DFT results

SevenNet-0 (machine-learned potential) predicts that RuCo$_2$PtAl$_4$ (space group #65) ((001) biaxial strain, ε = -1.5%) has a volume per atom of 12.7 Å3/atom. PBE+D3(BJ) predicts that AlB7N8 (space group P-6m2) has an a-axis lattice constant of 2.610 Å, a c-axis length of 26.87 Å, a mass per unit volume of 2.249 g/cm³ and a nearest-neighbor distance averaged over all atoms of 1.507 Å. PBE+D3(BJ) gives Cd$_2$SnGeO$_6$ (space group #146) a calculated minimum direct band gap of 0.967 eV. MACE-MPA-0 (machine-learned potential) predicts that GeNiSi (space group #216) has a volume per atom of 14.8 Å3/atom. PBEsol predicts that L12 PdCu$_3$ (space group #221) has an a-axis lattice constant of 3.656 Å, a mass per unit volume of 10.09 g/cm³ and a nearest-neighbor distance averaged over all atoms of 2.585 Å. In experiments on it, a = 3.65 Å (L1_2). PBEsol predicts that Hf$_3$ZrO$_8$ (space group #25) has a conduction-band effective mass of 0.94 m_0. MACE-MPA-0 (machine-learned potential) gives Pd$_3$CoSe$_2$Te$_2$ (space group #156) a second-order elastic constant C$_{11}$ of 118.3 GPa, a second-order elastic constant C$_{12}$ of 93.45 GPa, a second-order elastic constant C$_{13}$ of 77.46 GPa, a second-order elastic constant C$_{33}$ of 129.5 GPa and a second-order elastic constant C$_{44}$ of -1.24 GPa. LDA gives InAlN$_2$ (space group #156) (remark: without LO-TO splitting) a highest-frequency Γ mode without LO–TO splitting of 721 cm-1. PBEsol predicts that Al$_2$Cu (space group #139) (P = 9 GPa) (remark: without LO-TO splitting) has a highest-frequency Γ mode without LO–TO splitting of 322 cm-1. WC gives Hf$_2$ZrSe$_4$Te$_2$ (space group #156) ((0001) biaxial strain, ε = +2%) a near-Fermi-level density of states (DOS, window half-width ≈ 0.2 eV) of 0.208 states/eV per atom. EAM (force field) predicts that Fe$_2$Pt$_3$PdNi$_2$ (space group #25) ([001] axis strained uniaxially by -2.4%) has a volume per atom of 12.7 Å3/atom. PBEsol gives Sc$_3$AlN$_4$ (space group #187) a calculated minimum direct band gap of 1.593 eV. LDA predicts that MgSnAs$_2$ (space group #160) ([0001] axis strained uniaxially by -1.5%) (remark: doubtful) has a near-Fermi-level density of states (DOS, window half-width ≈ 0.2 eV) of 0.095 states/eV per atom. PBE gives Fe$_5$B$_2$Sn (space group #140) an E$_f$ of -0.08 eV/atom. EAM (force field) gives FePtNi$_6$ (space group #123) (uniaxial [100] strain of +3%, laterally clamped) a strain energy of 7.248 meV atom⁻¹ and a σ (uniaxial, tension positive) of 6.668 GPa. r²SCAN gives HfNb$_4$N$_5$ (space group #139) (P = 6 GPa) a near-Fermi-level density of states (DOS, window half-width ≈ 0.2 eV) of 0.344 states/eV per atom. PET-OMat-S (machine-learned potential) predicts that Au$_6$GaSi$_2$ (space group #189) has a volume per atom of 17.3 Å3/atom. Vashishta (force field) gives high tridymite (silica) a volume per atom of 17.1 Å3/atom. When SiO2 (P63/mmc) is measured, the volume is 15.23 Å³/atom (diffraction). PBEsol gives EuGeN$_2$ (space group #156) a mass per unit volume of 6.830 g/cm³, a nearest-neighbor distance averaged over all atoms of 1.988 Å, an a-axis lattice constant of 3.471 Å, a c-axis length of 5.886 Å and an average Ge-site bond length (first coordination sphere) of 1.809 Å. PBEsol gives Ba2NbZrO6 (space group P4/mmm) (remark: without LO-TO splitting) a highest-frequency Γ mode without LO–TO splitting of 648 cm-1. MACE-MPA-0 (machine-learned potential) gives Mg3SiSe (space group P3m1) a second-order elastic constant C$_{11}$ of 34.64 GPa, a second-order elastic constant C$_{12}$ of 59.50 GPa, a second-order elastic constant C$_{13}$ of 6.15 GPa, a second-order elastic constant C$_{33}$ of 30.58 GPa and a second-order elastic constant C$_{44}$ of -23.14 GPa. PBEsol predicts that a 2D sheet of TaSnSe$_4$ (+3% uniaxial strain along the shortest lattice vector) has a near-Fermi-level density of states (DOS, window half-width ≈ 0.2 eV) of 0.447 states/eV per atom, a strain energy of 5.839 meV atom⁻¹ and a σ$_{2D}$ (uniaxial, tensile positive) of 1.371 N/m. PBE predicts that LaScSi$_2$O$_7$ (space group #5) has a volume per atom of 13.1 Å3/atom. LDA predicts that CsHgBr3 (space group Pm-3m) (at 0.5 GPa) has a near-Fermi-level density of states (DOS, window half-width ≈ 0.2 eV) of 0.162 states/eV per atom. r²SCAN gives ScCu$_2$InO$_4$ (space group #164) ((0001) biaxial strain, ε = -3%) a volume per atom of 12.7 Å3/atom. HSE06@PBE gives yttrium tantalate (space group #119) ((001) biaxial strain, ε = +2.4%) a calculated band gap of 4.21 eV. In the lab, unstrained YTaO4 (phase not stated) shows an optical gap of 5.2 eV (luminescence excitation spectrum). PET-MAD-S 1.6 (machine-learned potential) gives 4H-zinc sulfide ((0001) biaxial strain, ε = +1.5%) a volume per atom of 20.0 Å3/atom. As measured, unstrained ZnS (4-layer polytype, P63mc) has a volume of 19.81 Å³/atom (diffraction). vdW-DF-C09 predicts that SnSe (space group Cmcm) (-1% uniaxial strain along [100]) has a strain energy of 0.521 meV atom⁻¹ and a σ (uniaxial, tension positive) of -0.623 GPa. PBE+U predicts that Sr3YNiO6 (space group R-3c) has a maximum local spin moment of 1.500 μB. PBE gives TiBiFe₂O₆ (space group R3) (-0.75% uniaxial strain along [11-20]) (remark: doubtful: the cells may differ in a second way, such as a distortion that only some of them made, so their differences needn't come from the stated change) a volume per atom of 11.8 Å3/atom. HSE06 gives CdI2-type magnesium iodide (under biaxial strain of +2% in the (0001) plane, other dimensions fixed) a calculated band gap of 4.35 eV. GFN1-xTB (tight binding) predicts that W$_3$ZrS$_4$Se$_4$ (space group #187) (remark: doubtful: it relaxed to a cell whose proportions differ from the given one's by over 8%) has a calculated band gap of 0.07 eV.